First-principles data

crystal & symmetry & case & method & result & measured \\
\hline
Ca$_{9}$Pb$_{3}$O$_{2}$ & #164 & - & DFT (r2SCAN) & r2SCAN electron-phonon coupling constant λ at a doping of 0.05 electrons per atom 0.17; logarithmic average phonon frequency ω$_{log}$ at a doping of 0.05 electrons per atom in r2SCAN 15.9 meV; r2SCAN superconducting transition temperature from anisotropic theory with 0.05 added electrons per atom 0.0 K; T$_{c}$ at 0.05 e/atom electron doping (r2SCAN) 0.0 K & - \\
Ti$_{3}$AsN & #63 & - & DFT (r2SCAN) & mass density 5.83 g/cc; energy relative to competing phases -34 meV/atom; E$_{coh}$ 5.73 eV per atom; total density of states (TDOS) at E$_{F}$ 0.44 per eV per atom & - \\
K$_{2}$NaTlO$_{3}$ & #14 & - & hybrid DFT (HSE06) & calculated E$_{gap}$ 2.7 eV & - \\
PbZrO$_{4}$ & #13 & (111)-oriented surface & DFT (r2SCAN) & surface formation energy 1.1 J/m^2 & - \\
CaCdZn$_{2}$O$_{4}$ & #121 & - & DFT (r2SCAN) & LTC in the direction of easiest heat flow at room temperature from the phonon Boltzmann equation at the r2SCAN level 11.32 W/(m K) & - \\
Ga3AsTeSe2 & Cm & - & HSE06 with spin-orbit coupling & HSE06 linear spin-splitting constant α$_{CBM}$ 0.286 eV Å; overall proportion of CBM spin polarization along one axis from HSE06 69 %; difference between the minimum direct gap and the fundamental gap (HSE06+SOC) 0.00 eV; overall single-axis fraction of the VBM spin texture (HSE06) 94 %; HSE06 VBM valley splitting 0.000 meV; Rashba-like share of the spin pattern at the bottom of the conduction band (HSE06 hybrid functional) 92 % & - \\
Pd$_{5}$ZnS & #123 & - & DFT (r2SCAN) & heat of formation -0.4 eV per atom & - \\
ZnNi$_{4}$O$_{5}$ & #12 & - & r²SCAN+U & heat of formation -1.3 eV per atom & - \\
Sr2TaVO6 & I4/m & - & r²SCAN+U & maximum local magnetic moment 1.47 Bohr magnetons; magnetisation μ$_{0M}$ 0.00 T; magnetic energy difference ΔE = E$_{other}$ − E$_{FM}$ (lowest-energy other order) -32 meV per magnetic atom & - \\
NaGeSbTe$_{3}$ & #156 & - & r²SCAN+rVV10 & calculated E$_{gap}$ 0.9 eV & - \\
Cu$_{6}$Ag & #71 & (017)-oriented surface & DFT (r2SCAN) & surface formation energy 1.4 J/m^2 & - \\
YCuIn2 & I4/mmm & - & DFT (r2SCAN) & atomic volume 21 Å^3/atom & - \\
C$_{4}$N$_{6}$ & #64 & - & hybrid DFT (HSE06) & calculated E$_{gap}$ 3.1 eV & - \\
BaSnP & #129 & - & DFT (r2SCAN) & atomic volume 33 Å^3/atom & - \\
rock-salt YS & - & - & DFT (r2SCAN) & electron-phonon resistivity at 300 K 24 μΩ cm & - \\
MoSeS & #164 & - & HSE06+D3 & calculated E$_{gap}$ 1.0 eV & MoSeS (P3m1): band gap = 1.96 eV (film, 1 layer, 13 K, scanning tunnelling spectroscopy) \\
BaNi$_{2}$F$_{6}$ & #162 & - & r²SCAN+U & mass density 4.48 g/cc; energy relative to competing phases 28 meV/atom & - \\
Sr$_{3}$CrSe$_{5}$ & #193 & (11-20)-oriented surface & DFT (r2SCAN) & WF 3.0 eV & - \\
MgZnS2 & P-4m2 & - & Boltzmann equation in r²SCAN & relative coherence contribution to the lattice thermal conductivity at room temperature (BTE, r2SCAN) 0.53 %; κ$_{ph}$ anisotropy ratio (max/min, 300 K, r2SCAN-BTE) 1.26; r2SCAN BTE phonon thermal conductivity κ$_{ph}$ in the direction of poorest heat conduction at room temperature 15.00 W/(m K); mean relative spectral width of the phonon modes at room temperature from Boltzmann transport theory at the r²SCAN level 0.96 %; orientation-averaged phonon thermal conductivity at room temperature from r²SCAN Boltzmann transport calculations 17.61 W/(m K); r2SCAN orientationally averaged lattice thermal conductivity κ$_{lat}$ for 20 nm grains at room temperature 4.56 W/(m K) & - \\
Co2FeGa & Fm-3m & - & DFT (r2SCAN) & magnetic moment 1.3 μB per atom & saturation moment per atom = 1.26 μB \\
Ca$_{2}$ScNi$_{7}$P$_{3}$ & #119 & - & DFT (r2SCAN) & bulk modulus 135 GPa & - \\
LiNiBO$_{3}$ & #15 & - & r²SCAN+U & atomic volume 9 Å^3/atom & - \\
Al$_{3}$CrO$_{6}$ & #146 & - & hybrid DFT (HSE06) & calculated E$_{g}$ (direct) 5.66 eV & - \\
Na3InO3 & P-1 & - & strained cells' levels (r²SCAN, without spin-orbit coupling) & electron DP constant 0.5 eV & - \\
SrCuScS$_{3}$ & #63 & - & hybrid DFT (HSE06) & calculated E$_{gap}$ 1.9 eV & band gap = 2.24 eV (powder, diffuse reflectance) \\
Mg$_{2}$Ir$_{2}$Ge & #71 & - & DFT (r2SCAN) & mass density 9.86 g/cc; energy relative to competing phases 9 meV/atom; E$_{coh}$ 4.78 eV per atom; total density of states (TDOS) at E$_{F}$ 0.38 per eV per atom & - \\
Ba$_{2}$NF & #166 & - & G0W0 with spin-orbit coupling & calculated E$_{gap}$ 2.2 eV & - \\
Ag$_{2}$AsSe$_{3}$ & #44 & - & r²SCAN+rVV10 & calculated E$_{gap}$ 0.0 eV & - \\
La$_{2}$Sn$_{3}$Bi$_{3}$ & #47 & (110)-oriented surface & r²SCAN+rVV10 & WF 3.5 eV & - \\
Ti4NbN4 & I4/m & - & DFT (r2SCAN) & modulus of elasticity in shear 154 GPa; E 388 GPa & - \\
AlSiTe3 & P-31m & - & DFT (r2SCAN) & optical permittivity ε$_{opt}$ 9.50 & - \\
HfSe$_{2}$S & #2 & - & rev-vdW-DF2 & mass density 6.90 g/cc; energy relative to competing phases -10 meV/atom & - \\